Simulation summary

Q: What does r2SCAN+rVV10 give for CdZnPb₂As₄ [I4̄, no. 82] (remark: without scattering by electrons; metallic, and in good metals electrons carry most of the heat; the lattice part leaves out scattering by electrons, so may be too high)?
A: The a-axis lattice thermal conductivity at 300 K (r2SCAN, phonon BTE) is 8.14 W/(m K), the κL along b at 300 K (r2SCAN, phonon BTE) is 8.14 W/(m K), the r2SCAN BTE lattice thermal conductivity along c at 300 K is 7.32 W/(m K), the average LTC at 300 K excluding isotope scattering, from r2SCAN Boltzmann transport calculations is 7.92 W/(m K) and the largest eigenvalue of κ_lat (r2SCAN, phonon BTE, T = 300 K) is 8.14 W/(m K).

Q: What does r2SCAN+rVV10 give for Cd2SnSiAs4 [I-4]?
A: The a-axis lattice thermal conductivity at 300 K (r2SCAN, phonon BTE) is 6.15 W/(m K), the κL along b at 300 K (r2SCAN, phonon BTE) is 6.15 W/(m K), the r2SCAN BTE lattice thermal conductivity along c at 300 K is 5.59 W/(m K), the phonon MFP at 50% of cumulative κL at 300 K from the Boltzmann transport equation with r2SCAN is 215.4 nm, the average LTC at 300 K excluding isotope scattering, from r2SCAN Boltzmann transport calculations is 6.04 W/(m K) and the four-phonon scattering rate of heat-carrying phonons normalized to their total rate at 300 K (Boltzmann equation, r2SCAN functional) is 15.5 %.

Measurements on CdSnP2 (I-42d) find a thermal conductivity of 14 W/(m K) (chalcopyrite, 300 K).
Q: What does r2SCAN+rVV10 give for chalcopyrite CdSnP₂ [I4̄2d, no. 122]?
A: The a-axis lattice thermal conductivity at 300 K (r2SCAN, phonon BTE) is 16.73 W/(m K), the κL along b at 300 K (r2SCAN, phonon BTE) is 16.73 W/(m K), the r2SCAN BTE lattice thermal conductivity along c at 300 K is 17.03 W/(m K), the phonon MFP at 50% of cumulative κL at 300 K from the Boltzmann transport equation with r2SCAN is 327.5 nm, the average LTC at 300 K excluding isotope scattering, from r2SCAN Boltzmann transport calculations is 17.60 W/(m K) and the four-phonon scattering rate of heat-carrying phonons normalized to their total rate at 300 K (Boltzmann equation, r2SCAN functional) is 18.0 %.

Task: estimate the r²SCAN result for LaNd3Ga4O12 [Pm].
Answer: a-axis lattice thermal conductivity at 300 K (r2SCAN, phonon BTE) 6.33 W/(m K), κL along b at 300 K (r2SCAN, phonon BTE) 5.67 W/(m K), r2SCAN BTE lattice thermal conductivity along c at 300 K 4.89 W/(m K), phonon MFP at 50% of cumulative κL at 300 K from the Boltzmann transport equation with r2SCAN 47.7 nm, average LTC at 300 K excluding isotope scattering, from r2SCAN Boltzmann transport calculations 5.66 W/(m K) and four-phonon scattering rate of heat-carrying phonons normalized to their total rate at 300 K (Boltzmann equation, r2SCAN functional) 4.3 %

Task: estimate the r²SCAN result for Cd₂TiO₄ [P4₃22, no. 95].
Answer: a-axis lattice thermal conductivity at 300 K (r2SCAN, phonon BTE) 3.67 W/(m K), κL along b at 300 K (r2SCAN, phonon BTE) 3.67 W/(m K), r2SCAN BTE lattice thermal conductivity along c at 300 K 3.69 W/(m K), phonon MFP at 50% of cumulative κL at 300 K from the Boltzmann transport equation with r2SCAN 69.1 nm, average LTC at 300 K excluding isotope scattering, from r2SCAN Boltzmann transport calculations 3.70 W/(m K) and four-phonon scattering rate of heat-carrying phonons normalized to their total rate at 300 K (Boltzmann equation, r2SCAN functional) 7.7 %

Task: estimate the r²SCAN result for Ga4SnSb2Te [I-42m].
Answer: a-axis lattice thermal conductivity at 300 K (r2SCAN, phonon BTE) 14.06 W/(m K), κL along b at 300 K (r2SCAN, phonon BTE) 14.06 W/(m K), r2SCAN BTE lattice thermal conductivity along c at 300 K 12.49 W/(m K), phonon MFP at 50% of cumulative κL at 300 K from the Boltzmann transport equation with r2SCAN 153.0 nm, average LTC at 300 K excluding isotope scattering, from r2SCAN Boltzmann transport calculations 13.80 W/(m K) and four-phonon scattering rate of heat-carrying phonons normalized to their total rate at 300 K (Boltzmann equation, r2SCAN functional) 12.0 %

Task: estimate the r2SCAN+D4 result for AlSiSe [R3̄m, no. 166].
Answer: a-axis lattice thermal conductivity at 300 K (r2SCAN, phonon BTE) 41.46 W/(m K), κL along b at 300 K (r2SCAN, phonon BTE) 41.46 W/(m K), r2SCAN BTE lattice thermal conductivity along c at 300 K 2.26 W/(m K), four-phonon scattering rate of heat-carrying phonons normalized to their total rate at 300 K (Boltzmann equation, r2SCAN functional) 6.9 %, phonon MFP at 50% of cumulative κL at 300 K from the Boltzmann transport equation with r2SCAN 116.2 nm and average LTC at 300 K excluding isotope scattering, from r2SCAN Boltzmann transport calculations 31.24 W/(m K)

Task: estimate the r²SCAN result for Mg₂Zn₃SeS₄ [I4̄m2, no. 119].
Answer: a-axis lattice thermal conductivity at 300 K (r2SCAN, phonon BTE) 15.81 W/(m K), κL along b at 300 K (r2SCAN, phonon BTE) 15.81 W/(m K), r2SCAN BTE lattice thermal conductivity along c at 300 K 8.76 W/(m K), phonon MFP at 50% of cumulative κL at 300 K from the Boltzmann transport equation with r2SCAN 108.7 nm, average LTC at 300 K excluding isotope scattering, from r2SCAN Boltzmann transport calculations 14.14 W/(m K) and four-phonon scattering rate of heat-carrying phonons normalized to their total rate at 300 K (Boltzmann equation, r2SCAN functional) 11.7 %

Task: estimate the r²SCAN result for BaGa₂SiS₆ [P1, no. 1].
Answer: a-axis lattice thermal conductivity at 300 K (r2SCAN, phonon BTE) 1.03 W/(m K), κL along b at 300 K (r2SCAN, phonon BTE) 1.13 W/(m K), r2SCAN BTE lattice thermal conductivity along c at 300 K 1.03 W/(m K), phonon MFP at 50% of cumulative κL at 300 K from the Boltzmann transport equation with r2SCAN 19.7 nm, average LTC at 300 K excluding isotope scattering, from r2SCAN Boltzmann transport calculations 1.10 W/(m K) and four-phonon scattering rate of heat-carrying phonons normalized to their total rate at 300 K (Boltzmann equation, r2SCAN functional) 12.0 %

Task: estimate the r2SCAN+rVV10 result for Mg₄CdSe₅ [R3m, no. 160].
Answer: a-axis lattice thermal conductivity at 300 K (r2SCAN, phonon BTE) 10.40 W/(m K), κL along b at 300 K (r2SCAN, phonon BTE) 10.40 W/(m K), r2SCAN BTE lattice thermal conductivity along c at 300 K 4.40 W/(m K), phonon MFP at 50% of cumulative κL at 300 K from the Boltzmann transport equation with r2SCAN 48.6 nm, average LTC at 300 K excluding isotope scattering, from r2SCAN Boltzmann transport calculations 8.90 W/(m K) and four-phonon scattering rate of heat-carrying phonons normalized to their total rate at 300 K (Boltzmann equation, r2SCAN functional) 17.8 %

Q: What does r²SCAN give for MgZn2S3 [Cmc21]?
A: The a-axis lattice thermal conductivity at 300 K (r2SCAN, phonon BTE) is 14.42 W/(m K), the κL along b at 300 K (r2SCAN, phonon BTE) is 15.49 W/(m K), the r2SCAN BTE lattice thermal conductivity along c at 300 K is 16.80 W/(m K), the phonon MFP at 50% of cumulative κL at 300 K from the Boltzmann transport equation with r2SCAN is 286.1 nm, the average LTC at 300 K excluding isotope scattering, from r2SCAN Boltzmann transport calculations is 16.03 W/(m K) and the four-phonon scattering rate of heat-carrying phonons normalized to their total rate at 300 K (Boltzmann equation, r2SCAN functional) is 10.1 %.

Q: What does r²SCAN give for CdSnAsP [I2₁2₁2₁, no. 24]?
A: The a-axis lattice thermal conductivity at 300 K (r2SCAN, phonon BTE) is 11.09 W/(m K), the κL along b at 300 K (r2SCAN, phonon BTE) is 11.60 W/(m K), the r2SCAN BTE lattice thermal conductivity along c at 300 K is 11.34 W/(m K), the phonon MFP at 50% of cumulative κL at 300 K from the Boltzmann transport equation with r2SCAN is 341.8 nm, the average LTC at 300 K excluding isotope scattering, from r2SCAN Boltzmann transport calculations is 11.57 W/(m K) and the four-phonon scattering rate of heat-carrying phonons normalized to their total rate at 300 K (Boltzmann equation, r2SCAN functional) is 18.2 %.

Task: estimate the r²SCAN result for Ca₃Pb₂Ga₂SiO₁₂ [I4₁/acd, no. 142].
Answer: a-axis lattice thermal conductivity at 300 K (r2SCAN, phonon BTE) 3.51 W/(m K), κL along b at 300 K (r2SCAN, phonon BTE) 3.51 W/(m K), r2SCAN BTE lattice thermal conductivity along c at 300 K 4.20 W/(m K), phonon MFP at 50% of cumulative κL at 300 K from the Boltzmann transport equation with r2SCAN 55.5 nm, average LTC at 300 K excluding isotope scattering, from r2SCAN Boltzmann transport calculations 3.76 W/(m K) and four-phonon scattering rate of heat-carrying phonons normalized to their total rate at 300 K (Boltzmann equation, r2SCAN functional) 4.6 %

Task: estimate the r²SCAN result for Ba₂HfO₄ [I4/mmm, no. 139].
Answer: a-axis lattice thermal conductivity at 300 K (r2SCAN, phonon BTE) 5.12 W/(m K), κL along b at 300 K (r2SCAN, phonon BTE) 5.12 W/(m K), r2SCAN BTE lattice thermal conductivity along c at 300 K 3.54 W/(m K), phonon MFP at 50% of cumulative κL at 300 K from the Boltzmann transport equation with r2SCAN 28.5 nm, average LTC at 300 K excluding isotope scattering, from r2SCAN Boltzmann transport calculations 4.60 W/(m K) and four-phonon scattering rate of heat-carrying phonons normalized to their total rate at 300 K (Boltzmann equation, r2SCAN functional) 12.9 %

Experimentally, Lu2Si2O7 (C2/m) has a thermal conductivity of 4.4 W/(m K) (295 K).
Task: estimate the r²SCAN result for β-Lu₂Si₂O₇.
Answer: a-axis lattice thermal conductivity at 300 K (r2SCAN, phonon BTE) 11.00 W/(m K), κL along b at 300 K (r2SCAN, phonon BTE) 7.20 W/(m K), r2SCAN BTE lattice thermal conductivity along c at 300 K 9.41 W/(m K), phonon MFP at 50% of cumulative κL at 300 K from the Boltzmann transport equation with r2SCAN 72.7 nm, average LTC at 300 K excluding isotope scattering, from r2SCAN Boltzmann transport calculations 9.30 W/(m K) and four-phonon scattering rate of heat-carrying phonons normalized to their total rate at 300 K (Boltzmann equation, r2SCAN functional) 10.3 %

Task: estimate the r²SCAN result for Mg₃MnTe₄ [P4̄m2, no. 115] (remark: without scattering by spins).
Answer: a-axis lattice thermal conductivity at 300 K (r2SCAN, phonon BTE) 12.20 W/(m K), κL along b at 300 K (r2SCAN, phonon BTE) 12.20 W/(m K), r2SCAN BTE lattice thermal conductivity along c at 300 K 11.86 W/(m K), average LTC at 300 K excluding isotope scattering, from r2SCAN Boltzmann transport calculations 12.49 W/(m K) and largest eigenvalue of κ_lat (r2SCAN, phonon BTE, T = 300 K) 12.20 W/(m K)